rhombohedral Sn3PO4F3 [R3] by PBEsol (remark: without LO-TO splitting) → highest phonon wavenumber at q = 0 (without LO–TO splitting) 1025 1/cm; vs experimental value: highest zone-centre phonon 1058 cm⁻¹ (powder, FTIR absorption in KBr)
rhombohedral VB2 (vanadium diboride) [R-3m] by SevenNet-0 (machine-learned potential) (remark: without LO-TO splitting) → highest phonon wavenumber at q = 0 (without LO–TO splitting) 981 1/cm